Computed values

According to r2SCAN meta-GGA, YCoGa (space group P6̄2m, no. 189) has a Curie Weiss temperature of 52 K.
According to r2SCAN meta-GGA, Ba₂YReO₆ (space group Fm3̄m, no. 225) has a Curie Weiss temperature of 163 K. Experiment gives it a Curie-Weiss temperature of -616 K (double perovskite).
At the r2SCAN meta-GGA level, FeCrO2F2 (space group Pmm2) shows a Curie Weiss temperature of -420 K.
At the r2SCAN meta-GGA level, CaNbVIr2 (space group I-4m2) shows a Curie Weiss temperature of 26 K.
At the r2SCAN meta-GGA level, Ag2NiRhO4 (space group P2/m) shows a Curie Weiss temperature of -30 K, a spin wave stiffness of 792 meV Å² and an exchange stiffness of 3.2 pJ/m.
At the r2SCAN meta-GGA level, Ti₆ZnBi (space group Pm3̄, no. 200) (remark: The state that began with all its spins parallel has moments of quite other sizes, and lies 3.4 meV per spin above this order in r2SCAN, which is far more than in the model. So its spins don't follow the model, and none of these values can be relied on) shows a Curie Weiss temperature of 442 K.
According to r2SCAN+U, Eu2PdH4 (space group Pnma) has a Curie Weiss temperature of 25 K.
According to r2SCAN meta-GGA, wilkmanite (trinickel tetraselenide) (space group C2/m, no. 12) has a Curie Weiss temperature of -249 K, a spin wave stiffness of 4900 meV Å² and an exchange stiffness of 6.8 pJ/m.
According to r2SCAN meta-GGA, ruthenium(III) bromide (space group P6₃/mcm, no. 193) has a Curie Weiss temperature of 13 K.
According to r2SCAN+U, Fr₂NaEuI₆ (space group Fm3̄m, no. 225) has a Curie Weiss temperature of -1.5 K.
At the r2SCAN meta-GGA level, La₁₂Co₆Pd (space group Im3̄, no. 204) shows a Curie Weiss temperature of 153 K.
At the r2SCAN+rVV10 level, C₆H₄Cl₂CoN₂ (space group Pnma, no. 62) shows a Curie Weiss temperature of 27 K.
According to r2SCAN meta-GGA, Ba4LaRu3O12 (space group Cm) has a Curie Weiss temperature of -326 K.
At the r2SCAN meta-GGA level, LaCo₂In₅ (space group Immm, no. 71) shows a Curie Weiss temperature of -164 K, a fastest magnon speed of 79 km/s and a slowest magnon speed of 48 km/s.
According to r2SCAN meta-GGA, CuNiMnO₄ (space group Imma, no. 74) has a Curie Weiss temperature of -159 K.
According to r2SCAN meta-GGA, HfMoMn (space group Imma, no. 74) has a Curie Weiss temperature of -19 K.
At the r2SCAN meta-GGA level, MgZrMn4 (space group F-43m) shows a Curie Weiss temperature of -947 K.
At the r2SCAN+U level, EuIrGe₃ (space group I4mm, no. 107) shows a Curie Weiss temperature of -23 K.
At the r2SCAN meta-GGA level, LaFeCoGe₂ (space group I4̄m2, no. 119) (remark: With all its spins parallel, the crystal lies 50 meV per spin above this order in r2SCAN, which is far less than in the model. So its spins don't follow the model, and none of these values can be relied on) shows a Curie Weiss temperature of -482 K.
According to r2SCAN meta-GGA, NbMn4Rh (space group F-43m) has a Curie Weiss temperature of -2010 K.
At the r2SCAN meta-GGA level, Y₁₀Ga₃As₃ (space group P6̄2m, no. 189) shows a Curie Weiss temperature of 53 K.
At the r2SCAN meta-GGA level, CaScAs (space group P4/nmm, no. 129) (remark: With all its spins parallel, the crystal lies 9.7 meV per spin above this order in r2SCAN, which is far more than in the model. So its spins don't follow the model, and none of these values can be relied on) shows a Curie Weiss temperature of 113 K.
According to r2SCAN+U, EuZn₂Sb₂ (space group P3̄m1, no. 164) has a Curie Weiss temperature of 0.70 K. As measured, it has a Curie-Weiss temperature of 11.7 K (along c, by magnetic susceptibility, on a single crystal).
According to r2SCAN meta-GGA, Sc₄RuGa (space group P4/mmm, no. 123) has a Curie Weiss temperature of 164 K and a fastest magnon speed of 56 km/s.